Simulation summary

## HfPtS2Te2 (Pm), substitutional phosphorus on the sulfur site (P(S)) (next to 1 Hf and 2 Pt), sublattice concentration 1/8
rev-vdW-DF2 results
density of states N(E) averaged over approximately EF ± 0.4 eV: 0.275 states/eV per atom

## Ta3Nb2C5 (Immm)
PET-MAD-S 1.6 (machine-learned potential) results
average volume per atom: 11.2 Å^3/atom

## (11-20) Sm-type elemental lithium surface, 4.6 Å thick film
vdW-DF-cx results
WF: 2.33 eV
expt.: Li (phase not stated): work function = 2.9 eV (polycrystal, not well substantiated, field emission)

## InAlAsSb (R3m), substitutional silicon on the arsenic site (Si(As)), 25% Si doping
r2SCAN results
lattice constant a: 3.941 Å
cell parameter along the c axis: 20.57 Å
⟨dNN⟩ (dopant site, 6-fold coordination): 2.724 Å
per-atom volume change ΔV/V0: -0.686 %

## AgP2BiSe6, neutral P-on-Se antisite (3-fold site) in a sheet, 30-atom cell
HSE06 results
remark: doubtful
E_vac − E_CBM: 5.57 eV

## MgO (Fm-3m), (110) surface, 8.9 Å film
LDA results
E_vac − E_VBM: 4.98 eV
expt.: MgO (Fm-3m): ionisation energy = 6.7 eV (MIES)

## In2TeSe (R3m), sheet, 2 layers
PET-OMAD-S+D3(BJ) (machine-learned potential) results
cleavage energy: 0.51 J m-2

## NiSi (nickel monosilicide) (Pmmn)
LDA results
remark: doubtful: it includes the strain energy of another functional's geometry
ΔEf: -0.54 eV/atom
expt.: NiSi (Pnma): formation enthalpy = -21.41 kcal/mol (298 K)

## MoSSe (C2/m)
HSE06@PBE results
calculated band gap: 1.20 eV
expt.: MoSSe (P3m1): optical gap = 1.68 eV (film, 1 layer, photoluminescence)

## HfN (hafnium(III) nitride) (P63/mmc), (10-10) slab, 8.1 Å thick film
PBEsol results
average distance from each atom to its closest neighbor: 2.195 Å
geometric slab thickness excluding atomic radii: 6.773 Å
min. internuclear distance: 2.161 Å

## CaTe, (110) film, about 9 Å thick
PBEsol results
calculated band gap: 1.50 eV

## Sn2TeSSe2 (P2/m), free-standing 2D crystal, 2-layer-thick film
PET-OMat-S+D3(BJ) (machine-learned potential) results
cleavage energy: 0.38 J m-2

## WSiC2 (P63mc)
revPBE results
density of states N(E) averaged over approximately EF ± 0.4 eV: 0.401 states/eV per atom

## ordered HgS0.5Te0.5 (P3m1)
LDA results
lattice constant a: 4.338 Å
cell parameter along the c axis: 7.148 Å
crystallographic density Dx: 7.995 g/cm^3
average distance from each atom to its closest neighbor: 2.594 Å
mean separation ⟨d⟩ between sulfur and its 4 closest neighbors: 2.581 Å

## MgZnSnO4 (Imma)
MACE-MPA-0 (machine-learned potential) results
isotropic shear modulus μ (Hill approximation): 58.74 GPa
Young's modulus E in the Hill approximation: 156.0 GPa
highest Γ-point phonon frequency of the simulation cell: 649.8 cm⁻¹
E_mix (ref. Zn2SnO4 and Mg2SnO4, both Fd-3m): -5.347 meV atom⁻¹
polycrystalline Poisson's ratio ν (Hill average): 0.328
longitudinal sound velocity vl (polycrystalline): 6.469 km/s

## (001) trirutile iron(III) tellurate surface, 17.9 Å thick film
PBE results
remark: not the ground state
E_vac − E_CBM: 5.36 eV